When WC-type NbN [P-6m2, No. 187] (-2% biaxial strain in the (10-10) plane) is calculated with PET-OMat-S (machine-learned potential), the volume is 10.8 Å³/atom. Experiment gives unstrained NbN (P-6m2) a volume of 10.44 Å³/atom (diffraction).
We ran DFT-r2SCAN on tetragonal TaIr2Cu [I4/mmm, No. 139] (-0.8% biaxial strain in the (001) plane) and found that its volume is 14.4 Å³/atom.
We ran WC on orthorhombic YNi4Sn [Cmmm, No. 65] and found that its volume is 14.7 Å³/atom.
We ran SevenNet-0 (machine-learned potential) on tetragonal NbRh3In2 [P4/mmm, No. 123] (remark: doubtful: it relaxed to a cell whose proportions differ from the given one's by over 8%) and found that its volume is 16.9 Å³/atom.
We ran PET-OMAD-S (machine-learned potential) on ZnP2 [I4122] and found that its volume is 18.0 Å³/atom. In experiments on ZnP2 (P41212), the volume is 19.99 Å³/atom (diffraction).
When Ba2SnGe [C2] is calculated with DFT-HSE06, the volume is 36.5 Å³/atom.
When monoclinic HfSn2PtS8 [C2/m, No. 12] (-3% biaxial strain in the (100) plane) is calculated with DFT-HSE06, the volume is 21.9 Å³/atom.
We ran DFT-PBEsol on rhombohedral HgCd3S3Se [R3m, No. 160] and found that its volume is 25.7 Å³/atom.